DFT results

We ran PBE+U on orthorhombic W5VK2O18 in Cmmm and found that its cell parameter a is 7.491 Å, its unit-cell edge length b is 12.91 Å and its cell parameter along the c axis is 7.730 Å.
We ran DFT-PBEsol on MnFe2Pt4Ni5 in P4mm and found that its cell parameter a is 3.755 Å, its cell parameter along the c axis is 10.60 Å, its crystal density is 13.78 g/cm^3, its mean NN distance is 2.538 Å, its shortest Pt nearest-neighbour distance is 2.614 Å and its largest Pt–ligand distance in the first coordination shell is 2.661 Å.
We ran DFT-PBEsol on MnFe2Pd3Ni6 in Pmm2 (+0.8% biaxial strain in the (001) plane) and found that its cell parameter a is 3.638 Å, its unit-cell edge length b is 3.655 Å, its cell parameter along the c axis is 10.81 Å, its crystal density is 9.684 g/cm^3, its mean NN distance is 2.545 Å and its shortest Mn nearest-neighbour distance is 2.578 Å.
We ran DFT-PBE on orthorhombic W5Ge3Si7 in Fmm2 (+2.25% biaxial strain in the (001) plane) and found that its cell parameter a is 4.722 Å, its unit-cell edge length b is 23.61 Å, its cell parameter along the c axis is 7.926 Å, its crystal density is 10.03 g/cm^3, its mean NN distance is 2.613 Å and its shortest Ge nearest-neighbour distance is 2.591 Å.
We ran DFT-PBEsol on theta-tantalum nitride in P-6m2 (-4.5% biaxial strain in the (0001) plane) and found that its cell parameter a is 2.794 Å, its cell parameter along the c axis is 2.929 Å, its crystal density is 16.34 g/cm^3, its mean NN distance is 2.179 Å, its shortest Ta nearest-neighbour distance is 2.179 Å and its largest Ta–ligand distance in the first coordination shell is 2.179 Å. In the lab, unstrained TaN (P-6m2) shows a = 2.938, c = 2.883 Å (diffraction). In the lab, unstrained TaN (hexagonal, P-62m) shows a density of 14.1 g/cm³ (directly measured, not X-ray density).
When orthorhombic Co9NbTi2 in Cmmm (+1.2% uniaxial strain along [100]) is calculated with DFT (r2SCAN), the cell parameter a is 5.097 Å, the unit-cell edge length b is 15.11 Å, the cell parameter along the c axis is 3.540 Å, the crystal density is 8.761 g/cm^3, the mean NN distance is 2.500 Å and the shortest Nb nearest-neighbour distance is 2.535 Å.
When rhombohedral NbZr3C4 in R-3m (+1% biaxial strain in the (0001) plane) is calculated with DFT-PBE, the cell parameter a is 3.319 Å, the cell parameter along the c axis is 32.06 Å, the crystal density is 6.753 g/cm^3, the mean NN distance is 2.324 Å, the shortest Nb nearest-neighbour distance is 2.287 Å and the largest Nb–ligand distance in the first coordination shell is 2.287 Å.
We ran DFT-PBEsol on trigonal Al2Zr4CN in P-3m1 and found that its cell parameter a is 3.264 Å, its cell parameter along the c axis is 14.35 Å, its crystal density is 5.579 g/cm^3, its mean NN distance is 2.444 Å, its shortest Zr nearest-neighbour distance is 2.254 Å and its largest Zr–ligand distance in the first coordination shell is 2.270 Å.
When cubic AgLi2Sb in F-43m is calculated with DFT-PBEsol, the cell parameter a is 6.545 Å, the crystal density is 5.770 g/cm^3 and the mean NN distance is 2.834 Å. Experiment gives it a = 6.583 Å (diffraction).
We ran DFT-PBE on Ga8P5As3 in Pm and found that its cell parameter a is 6.493 Å, its unit-cell edge length b is 7.891 Å, its cell parameter along the c axis is 6.827 Å, its crystal density is 4.450 g/cm^3, its mean NN distance is 2.399 Å and its interaxial angle β in the conventional cell is 90.00 °.
We ran DFT (r2SCAN) on monoclinic NbTa5N3 in Cm (-2% biaxial strain in the (001) plane) and found that its cell parameter a is 5.182 Å, its unit-cell edge length b is 8.992 Å, its cell parameter along the c axis is 5.028 Å, its crystal density is 14.74 g/cm^3, its mean NN distance is 2.132 Å and its shortest N nearest-neighbour distance is 2.125 Å.
When Cd2SnGeO6 in R3 (-1% biaxial strain in the (0001) plane) is calculated with DFT-PBE, the cell parameter a is 5.428 Å, the cell parameter along the c axis is 13.82 Å, the crystal density is 7.236 g/cm^3, the mean NN distance is 2.004 Å, the shortest Ge nearest-neighbour distance is 1.916 Å and the largest Ge–ligand distance in the first coordination shell is 1.962 Å.
We ran DFT-PBEsol on TaNb2P3 in Cm (-1.5% uniaxial strain along [010]) and found that its cell parameter a is 11.82 Å, its unit-cell edge length b is 3.266 Å, its cell parameter along the c axis is 9.994 Å, its crystal density is 8.245 g/cm^3, its mean NN distance is 2.511 Å and its shortest Nb nearest-neighbour distance is 2.507 Å.
When Ga2AlSb3 in C2/m (-1% biaxial strain in the (001) plane) is calculated with DFT (r2SCAN), the cell parameter a is 5.926 Å, the unit-cell edge length b is 5.642 Å, the cell parameter along the c axis is 8.245 Å, the crystal density is 6.433 g/cm^3, the mean NN distance is 2.821 Å and the shortest Sb nearest-neighbour distance is 2.821 Å.
We ran DFT-PBE on monoclinic Al2GaN3 in Cm (-2.4% uniaxial strain along [100]) and found that its cell parameter a is 11.30 Å, its unit-cell edge length b is 3.174 Å, its cell parameter along the c axis is 7.516 Å, its crystal density is 4.222 g/cm^3, its mean NN distance is 1.904 Å and its shortest Al nearest-neighbour distance is 1.886 Å.
We ran DFT-PBE on orthorhombic MoW in Cmmm (-3.6% biaxial strain in the (001) plane) and found that its cell parameter a is 3.061 Å, its unit-cell edge length b is 4.339 Å, its cell parameter along the c axis is 4.624 Å, its crystal density is 15.13 g/cm^3, its mean NN distance is 2.655 Å and its shortest Mo nearest-neighbour distance is 2.655 Å.
We ran DFT-PBE on tetragonal SnTiSr2O6 in I4/m and found that its cell parameter a is 5.655 Å, its cell parameter along the c axis is 8.117 Å, its crystal density is 5.601 g/cm^3, its mean NN distance is 2.117 Å, its shortest Ti nearest-neighbour distance is 1.977 Å and its largest Ti–ligand distance in the first coordination shell is 1.979 Å.
When monoclinic MoGdSr2O6 in P21/c is calculated with PBE+U, the cell parameter a is 5.900 Å, the unit-cell edge length b is 6.006 Å, the cell parameter along the c axis is 10.10 Å and the interaxial angle β in the conventional cell is 125.4 °.
When tetragonal lanthanum aluminate (LaAlO3) in I4/mcm (+3% uniaxial strain along [001]) is calculated with DFT-PBE, the cell parameter a is 5.338 Å, the cell parameter along the c axis is 7.892 Å, the crystal density is 6.318 g/cm^3, the mean NN distance is 2.048 Å, the shortest La nearest-neighbour distance is 2.548 Å and the largest La–ligand distance in the first coordination shell is 2.927 Å. When unstrained LaAlO3 (perovskite, R-3c) is measured, the density is 6.532 g/cm³ (from unit-cell volume).
When orthorhombic Ti2LaKO6 in Pmm2 (+1.2% uniaxial strain along [001]) is calculated with DFT-PBE, the cell parameter a is 3.919 Å, the unit-cell edge length b is 7.836 Å, the cell parameter along the c axis is 4.049 Å, the crystal density is 4.937 g/cm^3, the mean NN distance is 2.059 Å and the shortest Ti nearest-neighbour distance is 1.845 Å.
We ran DFT-PBE on cubic ZnMgAl4O8 in F-43m (+2% biaxial strain in the (111) plane) and found that its cell parameter a is 8.255 Å, its crystal density is 3.847 g/cm^3, its mean NN distance is 1.952 Å, its shortest Al nearest-neighbour distance is 1.941 Å, its largest Al–ligand distance in the first coordination shell is 1.969 Å and its ε⊥ (normal to the (111) plane) is -0.988 %.
We ran DFT-PBE on La2Ni5B2 in R-3m and found that its cell parameter a is 5.276 Å and its cell parameter along the c axis is 30.31 Å.
When orthorhombic Sn2Ag3Ni3 in Amm2 (-2% biaxial strain in the (001) plane) is calculated with DFT-PBEsol, the cell parameter a is 4.351 Å, the unit-cell edge length b is 5.508 Å, the cell parameter along the c axis is 10.13 Å, the crystal density is 10.08 g/cm^3, the mean NN distance is 2.653 Å and the shortest Ni nearest-neighbour distance is 2.591 Å.
When WZ indium arsenide is calculated with DFT (r2SCAN), the cell parameter a is 4.310 Å, the cell parameter along the c axis is 7.083 Å, the crystal density is 5.529 g/cm^3 and the mean NN distance is 2.643 Å. Measurements on it find a = 4.274 Å (wurtzite). Measurements on InAs (cubic, F-43m) find a density of 5.667 g/cm³ (300 K).
When monoclinic Cu3Mn2 in C2/m (+3% biaxial strain in the (001) plane) is calculated with DFT-PBEsol, the cell parameter a is 8.778 Å, the unit-cell edge length b is 2.687 Å, the cell parameter along the c axis is 6.292 Å, the crystal density is 8.182 g/cm^3, the mean NN distance is 2.510 Å and the shortest Cu nearest-neighbour distance is 2.494 Å.
We ran DFT-PBEsol on Cu2InAlO4 in C2/m (-0.5% biaxial strain in the (001) plane) and found that its cell parameter a is 11.44 Å, its unit-cell edge length b is 3.038 Å, its cell parameter along the c axis is 5.439 Å, its crystal density is 5.904 g/cm^3, its mean NN distance is 1.878 Å and its shortest In nearest-neighbour distance is 2.142 Å.
When cubic Ni4CdZnO8 in F-43m (no spin) is calculated with DFT-PBEsol, the cell parameter a is 8.304 Å, the crystal density is 6.271 g/cm^3 and the mean NN distance is 1.953 Å.
We ran r²SCAN+D3(BJ) on 2H-WSSe and found that its cell parameter a is 3.233 Å, its cell parameter along the c axis is 12.71 Å, its crystal density is 8.515 g/cm^3, its mean NN distance is 2.449 Å, its shortest Se nearest-neighbour distance is 2.525 Å and its largest Se–ligand distance in the first coordination shell is 2.525 Å.
We ran DFT-PBEsol on Ni3Au in Imm2 (+0.5% biaxial strain in the (010) plane) and found that its cell parameter a is 2.680 Å, its unit-cell edge length b is 8.378 Å, its cell parameter along the c axis is 4.366 Å, its crystal density is 12.64 g/cm^3, its mean NN distance is 2.486 Å and its shortest Au nearest-neighbour distance is 2.548 Å.
When orthorhombic Sn3SiO8 in Cmmm (+2% biaxial strain in the (100) plane) is calculated with DFT-PBE, the cell parameter a is 6.541 Å, the unit-cell edge length b is 6.746 Å, the cell parameter along the c axis is 6.338 Å, the crystal density is 6.082 g/cm^3, the mean NN distance is 1.941 Å and the shortest O nearest-neighbour distance is 1.858 Å.
When LiAgS2 in Pnnm is calculated with DFT-PBEsol, the cell parameter a is 6.082 Å, the unit-cell edge length b is 6.659 Å, the cell parameter along the c axis is 3.548 Å, the crystal density is 4.135 g/cm^3, the mean NN distance is 2.438 Å and the shortest Ag nearest-neighbour distance is 2.389 Å.
We ran DFT-PBEsol on orthorhombic NiNa2O2 in Immm (+3% uniaxial strain along [100]) and found that its cell parameter a is 2.916 Å, its unit-cell edge length b is 4.558 Å, its cell parameter along the c axis is 9.308 Å, its crystal density is 3.668 g/cm^3, its mean NN distance is 2.064 Å and its shortest Ni nearest-neighbour distance is 1.894 Å.